DFT results

With PET-MAD-S 1.6 (machine-learned potential), we obtain for GaAl$_2$PAs$_2$ [P3m1, No. 156] (biaxial ε$_∥$ = -1.2%, (0001) plane) an atomic volume of 22 Å3/atom. With vdW-DF-C09, we obtain for Al2NP [Amm2] an atomic volume of 14 Å3/atom. With r²SCAN, we obtain for stishovite (SiO$_2$) [P4$_2$/mnm, No. 136] an atomic volume of 8 Å3/atom. Experiment gives it a volume of 7.77 Å³/atom (diffraction). Calculations on hexagonal close-packed Pt with PET-OMat-S (machine-learned potential) yield an atomic volume of 16 Å3/atom. In experiments on Pt (Fm-3m), the volume is 15.08 Å³/atom (diffraction). Calculations on Pt$_3$Zn$_3$Sn$_2$ [Pmm2, No. 25] with GGA-PBEsol yield an atomic volume of 17 Å3/atom. With r2SCAN+rVV10, we obtain for Bi$_3$Se$_4$ [R-3m, No. 166] (uniaxially strained by +1.6% along [1-100]) an atomic volume of 29 Å3/atom. Measurements on unstrained Bi3Se4 (R-3m) find a volume of 29.67 Å³/atom (diffraction). Calculations on Ta$_2$CoCu [P4/mmm, No. 123] with EAM (force field) (remark: doubtful: it relaxed to a cell whose proportions differ from the given one's by over 8%) yield an atomic volume of 14 Å3/atom. With GGA-PBEsol, we obtain for Pb$_4$C$_3$Ge [Amm2, No. 38] an atomic volume of 22 Å3/atom. Calculations on NiPSe$_3$ [R-3, No. 148] with rev-vdW-DF2 (remark: not the ground state) yield an atomic volume of 21 Å3/atom. With GGA-PBE, we obtain for ScAl2Sb3 [P-6m2] an atomic volume of 24 Å3/atom. Calculations on PbSb2O6-type SrSb$_2$O$_6$ [P-31m, No. 162] with PET-OMat-S (machine-learned potential) yield an atomic volume of 15 Å3/atom. Measurements on SrSb2O6 (P-31m) find a volume of 14.35 Å³/atom (294 K, diffraction). With PET-MAD-S 1.6 (machine-learned potential), we obtain for Ga$_2$AlN$_3$ [R3, No. 146] an atomic volume of 11 Å3/atom. Calculations on Hf$_3$TiN$_4$ [Pm-3m, No. 221] (biaxial ε$_∥$ = -1.5%, (001) plane) with GGA-PBE yield an atomic volume of 11 Å3/atom. With LAK, we obtain for YSc2InN4 [P2/m] (+1.5% biaxial strain in the (001) plane) an atomic volume of 13 Å3/atom. With r²SCAN, we obtain for CuGeO$_2$ [P4/nmm, No. 129] an atomic volume of 14 Å3/atom. With GGA-PBEsol, we obtain for AgSn4 [P-6m2] an atomic volume of 24 Å3/atom.